Calculated properties

TaP (tantalum phosphide) (I4_1md) (-2.4% strain applied along the [001] axis) was studied in vdW-DF2, where its calculated band gap equals 0.00 eV. In experiments on unstrained TaP (I41md), the band gap is 0 eV (metallic, no gap).
Within PBEsol, LiSmS2 (R-3m) (+3.38% shear strain between [0001] and [11-20]) is found to have a mean distance to the nearest neighbour of 2.677 Å, a shortest distance from Li to its first shell of neighbours of 2.655 Å and a longest distance from Li to its first shell of neighbours of 2.782 Å.
CdLi2SiTe4 (I-42m) was studied in LDA (remark: without LO-TO splitting), where its highest zone-center phonon equals 391 cm-1.
Rh5Pd (P4/mmm) was studied in r2SCAN, where its resistivity times mean free path, ρλ (along c) equals 5.022 10⁻¹⁶ Ω m².
Within PBEsol, Ta2NbAsN2 (Amm2) is found to have a lowest optical phonon at the zone centre (negative if imaginary) of 155.0 cm⁻¹.
Zr4CN3 (P-3m1) was studied in HSE06, where its calculated band gap equals 0.00 eV.
Within PBEsol, AlB2-type TiB2 (P6/mmm) is found to have an electron-phonon coupling constant λ of 0.116 and an electrons' mean free path at 300 K of 40.66 nm.
CdSb2 (I4_122) was studied in r2SCAN, where its volume equals 32.1 Å³/atom.
Al4PAs2Sb (I-42m) was studied in GFN1-xTB (tight binding) (remark: without LO-TO splitting), where its highest zone-center phonon equals 416 cm-1.
Within PBEsol+D3(BJ), Ag2CuGaF6 (C2/m) (remark: doubtful) is found to have a mean electronic relative permittivity of 4.072 and a long-wavelength refractive index (mean over directions) of 2.018.
Within PBEsol, Zn3MgO4 (I-42m) (+1% strain along the [100] axis, no transverse cell relaxation) is found to have a calculated smallest direct gap of 1.258 eV. Experimentally, Mg0.25Zn0.75O (alloy, wurtzite, P63mc) has a band gap of 3.8 eV (film, 300 K, optical absorption).
SnHgPb2Se4 (P2/m) was studied in r2SCAN, where its density equals 7.968 g/cm³, its mean distance to the nearest neighbour equals 2.976 Å, its lattice constant a equals 7.378 Å, its lattice constant b equals 4.260 Å, its lattice constant c equals 7.407 Å and its β of the conventional cell equals 110.0 °.
Within PET-MAD-S 1.6+D3(BJ) (machine-learned potential), Y4Se3SCl4 (Fmm2) (+1.5% [100]/[001] shear strain) (remark: without LO-TO splitting) is found to have a highest zone-center phonon of 276 cm-1.
Within HSE06, AuCs3Cl2 (I4/mmm) is found to have a formation energy of -1.46 eV/atom.
Zr2LaBaO5 (P4/mmm) (in the unit cell of BaLaTi2O5) was studied in r2SCAN+D3(BJ)-ATM, where its density of states within about 0.2 eV of the Fermi level equals 0.157 states/eV per atom.
Within r2SCAN, AlGa2N2As (Cm) is found to have a bulk modulus of 137 GPa.
SeO2 (C2/c) was studied in rev-vdW-DF2 (remark: without LO-TO splitting), where its highest zone-center phonon equals 707 cm-1.
Within PBEsol, YSO (Cmce) is found to have a bulk modulus of 111 GPa.
Al3NP2 (Imm2) was studied in HSE06, where its calculated smallest direct gap equals 1.049 eV.
Within r2SCAN+rVV10, Hf2SSe2Te (P3m1) (remark: doubtful: it includes the strain energy of another functional's geometry) is found to have a formation energy of -1.48 eV/atom.
Within PBEsol, NiScSrAs2 (I-4m2) (remark: without LO-TO splitting) is found to have a highest zone-center phonon of 311 cm-1.
Ga2CuLiSe4 (I-4) was studied in HISS, where its calculated smallest direct gap equals 2.569 eV.
Within PBEsol, BaBiO3 (barium bismuthate) (P-1) is found to have a formation energy of -1.90 eV/atom.
PbIrNb (F-43m) was studied in PET-OMAD-S (machine-learned potential), where its lowest optical phonon at the zone centre (negative if imaginary) equals 157.4 cm⁻¹, its mean lattice thermal conductivity at 300 K equals 10.21 W/(m K) and its mean lattice thermal conductivity at 300 K with a single isotope of each element equals 10.24 W/(m K).
Hf3Se4Te2 (C2/m) (-4.5% biaxial strain in the (100) plane) was studied in rVV10, where its volume equals 27.4 Å³/atom.
GaY (Cmcm) was studied in HSE12s, where its density of states within about 0.4 eV of the Fermi level equals 0.601 states/eV per atom.
Within PBEsol, Al4ScSb4P (I-4) is found to have a static dielectric constant of 13.9.
Within HSE06, SnGa2Te (I-42d) is found to have a lattice constant a of 6.206 Å, a lattice constant c of 12.52 Å, a density of 5.313 g/cm³, a mean distance to the nearest neighbour of 2.664 Å and a mean distance from Te to its 4 nearest neighbours of 2.763 Å.
ZrAl (P4/mmm) was studied in BEEF-vdW, where its density of states within about 0.2 eV of the Fermi level equals 0.759 states/eV per atom, its mean Fermi velocity equals 4.813 10⁵ m/s, its Drude plasma energy (mean over directions) equals 5.256 eV, its Drude plasma energy (in the basal plane) equals 5.579 eV, its Drude plasma energy (along c) equals 4.542 eV and its resistivity times mean free path, ρλ (mean over directions) equals 9.684 10⁻¹⁶ Ω m².
BaSr3Mg2SbAs3 (Cm) was studied in PBEsol, where its formation energy equals -1.02 eV/atom.
Within PBEsol, In2AgBaGe (Imm2) (remark: without LO-TO splitting) is found to have a highest zone-center phonon of 187 cm-1.
FeN2 (iron dinitride) (Pnnm) was studied in SevenNet-l3i5 (machine-learned potential), where its volume equals 7.7 Å³/atom.